Simulation summary

r²SCAN gives orthorhombic Y₃TaS₇ (Cmcm) an atomic volume of 23 Å³ per atom.
HSE gives Mo₃AlC₂ MAX phase (on the lattice of Mo3GaC2) a DOS within ~0.4 eV of E_F of 0.578 states/eV per atom, a G_Hill of 118.6 GPa, a modulus of elasticity (Hill average) of 306.5 GPa, an elastic stiffness constant C11 of 401.7 GPa, an elastic stiffness constant C12 of 173.3 GPa and an elastic stiffness constant C13 of 166.8 GPa.
GGA-PBEsol predicts that ZrMoWN3 (Imm2) (on the lattice of ZrMoCrN3) has a DOS within ~0.2 eV of E_F of 0.476 states/eV per atom.
r²SCAN gives TaRh2 (Cmmm) a maximum first-shell Rh–neighbour separation r_max of 2.871 angstrom.
TPSS predicts that orthorhombic AgNCO (Cmcm) has a theoretical band gap of 2.0 eV. Experiment gives it an optical gap of 4.0 eV (optical).
r2SCAN+SOC gives tetragonal Pd₂CoIn (P4/mmm) a net magnetic moment μ of 0.5 μB/atom.
r²SCAN gives AgCuHgGeS4 (Ama2) (on the lattice of AgCuHgGeSe4) a theoretical band gap of 0.0 eV.
r²SCAN predicts that Cd3SSeTe (Imm2) has a formation enthalpy of -0.6 eV atom⁻¹.
GGA-PBEsol gives rock-salt ThN (Fm-3m) an atomic volume of 17 Å³ per atom. As measured, it has a volume of 17.07 Å³/atom (diffraction).
GGA-PBEsol gives monoclinic RbVS₂O₈ (C2/m) (on the lattice of KVS2O8) a DOS within ~0.4 eV of E_F of 0.267 states/eV per atom, a spin polarization P close to the Fermi level of 100 % and a maximum atom-resolved spin moment of 1.843 Bohr magnetons.
MACE-MPA-0 (machine-learned potential) gives selenospinel CuRh₂Se₄ a formation enthalpy of -0.4 eV atom⁻¹.
r²SCAN predicts that rhombohedral Fe₆Co (R3̄m) (at 3 GPa) has an atomic volume of 11 Å³ per atom.
r²SCAN predicts that cubic YVO₃ (Pm3̄m) (remark: doubtful) has a net magnetic moment μ of 0.4 μB/atom.
SevenNet-l3i5 (machine-learned potential) predicts that orthorhombic CaAlNO (Pca2₁) has a G_Hill of 52.17 GPa, a modulus of elasticity (Hill average) of 136.6 GPa, a Poisson's ratio from the Hill-averaged bulk and shear moduli of 0.309, a polycrystalline P-wave velocity of 7.929 km/s, a polycrystalline transverse sound velocity of 4.168 km/s and an elastic Debye temperature θ_D of 584.0 K.
PBEsol+D3 gives Cs2PbHgCl6 (P4/mmm) (P4/mmm order with 67% unlike pairs) (remark: doubtful: it includes the strain energy of another functional's geometry) an energy per atom referenced to the Fm3̄m atomic arrangement of 8.983 meV per atom.
AM05+SOC gives hexagonal Cr₂AlN (P6₃/mmc) a net magnetic moment μ of 0.6 μB/atom.
r²SCAN gives orthorhombic TiWCo₅RhAl₄ (Pmmm) (remark: doubtful: it includes the strain energy of another functional's geometry) a formation enthalpy of -0.4 eV atom⁻¹.
PBEsol0 predicts that monoclinic Ga₂F₃ (C2/m) (at 8 GPa) has a theoretical band gap of 3.5 eV.
MACE-MPA-0 (machine-learned potential) predicts that tetragonal Sc₂FeIr (P4/mmm) (remark: without LO-TO splitting) has a highest phonon wavenumber at q = 0 (without LO–TO splitting) of 197 cm⁻¹.
PET-MAD-S 1.6 (machine-learned potential) predicts that Hf3ZrSb2As2 (P-6m2) has a polycrystalline transverse sound velocity of 2.499 km/s and an elastic Debye temperature θ_D of 296.2 K.
PET-MAD-S 1.6 (machine-learned potential) predicts that WAl2 (P6422) has an atomic volume of 15 Å³ per atom.
r²SCAN predicts that monoclinic Cs₂Mg₂KTlTe₄ (Cm) (+1.5% shear strain between [100] and [010]) (remark: doubtful) has a hole effective mass (harmonic mean over directions) of 0.753 m0.
r²SCAN gives tetragonal Ti₄CrCu₃ (P4/mmm) a net magnetic moment μ of 0.3 μB/atom.
HSE gives monoclinic ThZrTiO₆ (Cm) an atomic volume of 14 Å³ per atom.
WC predicts that cubic TaCo₂Al (Fm3̄m) has an atomic orbital magnetic moment (most magnetic element) of 0.057 Bohr magnetons.
r2SCAN+rVV10 predicts that trigonal CrTe₃Se₈ (P3̄m1) has a DOS within ~0.4 eV of E_F of 0.360 states/eV per atom, a spin polarization P close to the Fermi level of 39.92 % and a maximum atom-resolved spin moment of 2.962 Bohr magnetons.
r²SCAN predicts that Mo4Ir2PtAg (Pmm2) (+2.25% biaxial strain in the (001) plane, other dimensions held) has a DOS within ~0.2 eV of E_F of 0.577 states/eV per atom, a strain energy E_s of 30.78 meV per atom and an average of the two in-plane principal stresses (tension taken as positive) of 13.90 GPa.
GGA-PBEsol predicts that hexagonal HfWN₂ (P6̄) (+0.8% biaxial strain in the (10-10) plane) has a DOS within ~0.4 eV of E_F of 0.169 states/eV per atom, a strain energy E_s of 2.646 meV per atom and an average of the two in-plane principal stresses (tension taken as positive) of 4.722 GPa.
r²SCAN predicts that cubic Zr₄Ir₃RhPt₄Zn₄ (P4̄3m) has an atomic volume of 16 Å³ per atom.
PET-MAD-S 1.6 (machine-learned potential) gives tetragonal Li₂MgSnS₄ (I4̄) a bulk modulus of 39 GPa.
MS-B86bl predicts that Hf2TaWCr8 (P-4m2) has a formation enthalpy of 0.1 eV atom⁻¹.
GGA-PBEsol predicts that cubic NbCo₄Pt (F4̄3m) has an elastic stiffness constant C44 of 102.7 GPa, a maximum atom-resolved spin moment of 1.229 Bohr magnetons, a Poisson's ratio from the Hill-averaged bulk and shear moduli of 0.305, a polycrystalline P-wave velocity of 5.516 km/s, a polycrystalline transverse sound velocity of 2.921 km/s and an elastic Debye temperature θ_D of 423.9 K.